Q: What does PET-MAD-S 1.6 (machine-learned potential) give for Pb4GeSn3 in #35 (+2.4% [001] uniaxial strain)?
A: The frequency of the lowest Γ-point optical mode (negative values denote imaginary frequencies) is 24.00 1/cm.

Task: estimate the GGA-PBEsol result for AgCaP in #194 (remark: without LO-TO splitting).
Answer: highest phonon wavenumber at q = 0 (without LO–TO splitting) 274 1/cm

Q: What does r2SCAN+D3(BJ)-ATM give for CuW2Ta3 in #123?
A: The electronic DOS in a window of about ±0.4 eV centered on the Fermi energy is 0.811 states/eV per atom.

Task: estimate the DFT-LDA result for AgCuB2S4 in #82.
Answer: heat of formation -0.44 eV atom⁻¹

Q: What does LAK give for AlGa3P4 in #115 (biaxial ε∥ = +0.75%, (001) plane)?
A: The calculated energy band gap is 2.19 eV.

Task: estimate the GGA-PBEsol result for La2Cs2SSe3 in #156 (biaxial ε∥ = +0.75%, (0001) plane) (remark: without LO-TO splitting).
Answer: highest phonon wavenumber at q = 0 (without LO–TO splitting) 223 1/cm

Task: estimate the HSE06+BSE result for SrSiN2 in I-42d (on the lattice of SrGeN2).
Answer: n at 589 nm including e–h interaction 2.406

Task: estimate the SevenNet-l3i5+D3(BJ) (machine-learned potential) result for ZnBeGe2As4 in #82 (-1% [110] uniaxial strain).
Answer: volume 21.0 Å^3/atom

Q: What does HSE06+D3(BJ) give for 1T-hafnium(IV) selenide in #164 (-1% [0001] uniaxial strain)?
A: The calculated energy band gap is 1.12 eV.
Experiment gives unstrained HfSe2 (1T octahedral layered, P-3m1) a band gap of 1.13 eV.

Q: What does vdW-DF give for MgAgAl4 in C2/m?
A: The electronic DOS in a window of about ±0.2 eV centered on the Fermi energy is 0.377 states/eV per atom.

Task: estimate the PET-MAD-S 1.6 (machine-learned potential) result for GaCu2TiLa in #119 (remark: without LO-TO splitting).
Answer: highest phonon wavenumber at q = 0 (without LO–TO splitting) 217 1/cm

Task: estimate the r²SCAN result for La2Ge2Se in R-3m (at 8 GPa).
Answer: frequency of the lowest Γ-point optical mode (negative values denote imaginary frequencies) 108.8 1/cm

Q: What does GGA-PBEsol give for Ti2HfSiC4 in #156 (biaxial ε∥ = +0.8%, (0001) plane) (remark: doubtful)?
A: The low-frequency dielectric constant is 27.6.

Q: What does r2SCAN+D3(BJ) give for Sc2GeS4 in #166?
A: The density is 3.051 g/cc, the avg. NN distance rNN is 2.432 angstrom, the cell parameter a is 3.558 angstrom, the c-axis length is 43.32 angstrom and the mean bond length between the S site and its 3 nearest neighbours is 2.434 angstrom.

Task: estimate the HSE result for MnCaF6 in #148 (-4.5% [0001] uniaxial strain) (remark: doubtful: two programs disagree under PBEsol).
Answer: cell parameter a 5.679 angstrom and c-axis length 13.43 angstrom
As measured, unstrained MnCaF6 (LiSbF6 type, R-3) has a = 5.21, c = 14.13 Å.

Q: What does HSE give for ZnCdSeTe in #160 (biaxial ε∥ = -0.8%, (10-10) plane)?
A: The calculated smallest direct gap is 1.621 eV.